Simulation summary

| compound | symmetry | system | functional | remark | maximum zone-center phonon frequency (no LO-TO splitting) [cm^-1] | expt. |
|---|---|---|---|---|---|---|
| NaCuC2 | P4/mmm | -1% uniaxial deformation along [100] | DFT-PBEsol | without LO-TO splitting | 1967 | - |
| LaPtI | P-3m1 | +2.25% biaxial strain in the (0001) plane, other dimensions held | rVV10 | without LO-TO splitting | 155 | - |
| Pd10ZnCd | C2/m | - | MACE-MPA-0 (machine-learned potential) | without LO-TO splitting | 200 | - |
| BeCdSn2As4 | I-4 | - | DFT-r2SCAN | without LO-TO splitting | 473 | - |
| L12 TiAl3 | - | - | DFT-r2SCAN | without LO-TO splitting | 360 | - |
| AuGeAs | P3m1 | - | DFT-r2SCAN | without LO-TO splitting | 149 | - |
| Zr3NbPd8 | C2/m | - | DFT-PBEsol | without LO-TO splitting | 205 | - |
| cubic double perovskite Sr2AlTaO6 | - | - | DFT-r2SCAN | without LO-TO splitting | 868 | - |
| Ca4SbCl5 | Immm | - | DFT-PBEsol | without LO-TO splitting | 248 | - |
| AlN | P42/mnm | - | DFT-PBEsol | without LO-TO splitting | 805 | AlN (F-43m): highest zone-centre phonon 646 cm⁻¹ (film, infrared spectroscopic ellipsometry) |
| Lu2OSeF2 | R-3m | +2% biaxial strain in the (11-20) plane, other dimensions held | DFT-r2SCAN | without LO-TO splitting | 528 | - |
| ε-InSe | P-6m2 | - | HSE06+D3 | without LO-TO splitting | 230 | highest zone-centre phonon 226 cm⁻¹ (Raman scattering) |
| LiIrTe2 | P-3m1 | +2.25% shear strain between [11-20] and [1-100] | DFT-PBEsol | without LO-TO splitting | 307 | - |
| Hf2WPd | P4/mmm | +4.5% axial strain along [110] at fixed cross-section | DFT-r2SCAN | without LO-TO splitting | 160 | - |
| Ba2STe | R-3m | - | DFT-r2SCAN | without LO-TO splitting | 172 | - |
| SrHg | Pm-3m | - | DFT (LDA) | without LO-TO splitting | 97 | - |
| Mg2STe | P3m1 | at 1 GPa | DFT-r2SCAN | without LO-TO splitting | 358 | - |
| Cd4SSe3 | Pmn21 | - | DFT-HSE06 | without LO-TO splitting | 265 | - |
| Na2PbI4 | Cmmm | - | PET-OMat-S (machine-learned potential) | without LO-TO splitting | 146 | - |
| AgZn2InSe4 | I-42m | -4.5% equibiaxial strain in (001), other strain components zero | PET-OMat-S+D3(BJ) (machine-learned potential) | without LO-TO splitting | 252 | - |
| Cu2Al3 | P-3m1 | applied [11-20]–[0001] shear of +3.6% | PET-OMat-S (machine-learned potential) | without LO-TO splitting | 347 | - |
| Ta3Nb2Zn | P4/mmm | - | DFT-PBEsol | without LO-TO splitting | 216 | - |
| VNbMoP3 | R3 | - | PET-MAD-S 1.6 (machine-learned potential) | without LO-TO splitting | 392 | - |
| BaAg2As4 | Fddd | - | DFT-r2SCAN | without LO-TO splitting | 246 | - |
| LiCd2AlSe4 | I-4 | at 2 GPa | DFT-r2SCAN | without LO-TO splitting | 395 | - |
| CsTlGeCl5Br | Imm2 | - | DFT-r2SCAN | without LO-TO splitting | 300 | - |
| ZrInAl2 | P4/mmm | - | DFT-HSE06 | without LO-TO splitting | 292 | - |
| Hf4Nb3 | I4/mmm | - | DFT-r2SCAN | without LO-TO splitting | 174 | - |
| InGa4As4P | Imm2 | - | PET-MAD-S 1.6 (machine-learned potential) | without LO-TO splitting | 345 | - |
| Ag2B2SeTe3 | C2 | +3% biaxial strain in the (001) plane, other dimensions held | DFT-PBEsol | without LO-TO splitting | 517 | - |
| VCrW | I4mm | - | SevenNet-l3i5 (machine-learned potential) | without LO-TO splitting | 256 | - |
| Ca3Zn | Pm-3m | lattice parameters set to Ca3Mg values | DFT-PBEsol | without LO-TO splitting | 192 | - |